DFT results

## TaCo2B4 in Immm, neutral Ta vacancy, 35-atom cell
DFT-HSE06 results
density of states within about 0.4 eV of the Fermi level: 0.207 states/eV per atom

## stannite CuZn2InS4 in I-42m, (100) surface, 10.8 Å film
HISS results
theoretical band gap: 2.90 eV

## GaFe₂Mn in No. 71
DFT-HSE06 results
net magnetic moment: 2.41 μB per atom

## TaFeB4 in P6/mmm, (11-20) surface, 4.6 Å film
r²SCAN+rVV10 results
remark: doubtful: it includes the strain energy of another functional's geometry
surface energy: 2.79 J/m²

## Pt₃Pd₃Cr₂ in No. 69
DFT-HSE06 results
density of states within about 0.4 eV of the Fermi level: 0.694 states/eV per atom
spin polarisation near the Fermi level: 27.83 %
largest spin moment on one atom: 3.477 μB

## FeLaF₆ in No. 225, (001) surface plane, 4.3 Å thin film
PBEsol+U+SOC results
ionization potential: 7.25 eV

## CuBS2 in I-42d, Al substituting for B, 1 in 10
r²SCAN0 results
theoretical widest gap near the Fermi level: 3.729 eV
theoretical gap between filled and empty levels: 3.729 eV
measured: CuBS2 (I-42d): optical gap = 3.61 eV (at an unstated temperature, by diffuse reflectance, on a powder)

## Bi₂In₃Ca in No. 15, (110) surface plane, 11.2 Å thin film
WC results
work function: 3.99 eV

## Mg₂GeO₄ in No. 70
MACE-MPA-0+D3(BJ) (machine-learned potential) results
lowest optical phonon at the zone centre (negative if imaginary): 35.06 cm⁻¹

## Bi₂La₃Se, (10-10) thin film, about 12 Å thick, orientation given in the ordered crystal's axes, with molybdenum in place of the outermost bismuth
optPBE-vdW results
net magnetic moment: 0.08 μB per atom

## Ti₃NbHfC₅ in No. 107
r²SCAN+D3(BJ) results
density of states within about 0.4 eV of the Fermi level: 0.209 states/eV per atom

## Rh3Co in P63/mmc, neutral Rh-on-Co antisite, 24-atom cell
DFT-HSE06 results
density of states within about 0.4 eV of the Fermi level: 0.667 states/eV per atom
spin polarisation near the Fermi level: -7.66 %
largest spin moment on one atom: 2.490 μB

## TiZrSi in No. 129, (100) surface plane, 5.6 Å thin film
WC results
density of states within about 0.2 eV of the Fermi level: 1.385 states/eV per atom

## Ba5Ca in Amm2, (010) surface, 8.5 Å film
DFT-HSE06 results
remark: doubtful: it includes the strain energy of another functional's geometry
surface energy: 0.32 J/m²

## BeCu2I4 in I-42m, (101) surface, 21.0 Å film
WC results
remark: doubtful: it includes the strain energy of another functional's geometry
surface energy: 0.11 J/m²

## Ti₄N₃ in No. 65, neutral Ti monovacancy (4-fold site), simulation box of 28 atoms
DFT-r2SCAN results
density of states within about 0.4 eV of the Fermi level: 0.405 states/eV per atom

## La2YIn3Te6 in C2/m, (010) surface, 20.0 Å film
DFT-HSE06 results
electron affinity: 2.95 eV

## Pd₅Si in No. 63, neutral Pd monovacancy (next to 11 Pd and 1 Si), 36-atom supercell, Si-rich conditions
vdW-DF-cx results
remark: doubtful: it includes the strain energy of another functional's geometry
formation energy: 0.92 eV

## AlGa₂Ni₄Y in No. 166, (11-20) surface plane, 4.0 Å thin film
DFT-r2SCAN results
mean distance to the nearest neighbour: 2.418 Å
distance between the film's outermost nuclei: 2.311 Å
shortest distance between two atoms: 2.321 Å

## CuAu₄Pd₃ in No. 12, neutral Au monovacancy (next to 4 Au, 3 Cu and 5 Pd), pure-element reservoirs, 32-atom supercell
DFT-r2SCAN results
formation energy: 1.30 eV

## MgAg2Zn in Fm-3m, Li substituting for Mg, 1 in 8
DFT-PBEsol results
density of states within about 0.4 eV of the Fermi level: 0.275 states/eV per atom

## AlHf₂Ge₄ in No. 115, W substituting for Hf, 1 of 8 replaced
DFT-r2SCAN results
density of states within about 0.4 eV of the Fermi level: 0.263 states/eV per atom

## Cu₄Ag₃ in No. 139
DFT-PBEsol results
density of states within about 0.2 eV of the Fermi level: 0.297 states/eV per atom

## Tl₃SeF in No. 11, (100) surface plane, 15.2 Å thin film
DFT-r2SCAN results
ionization potential: 3.90 eV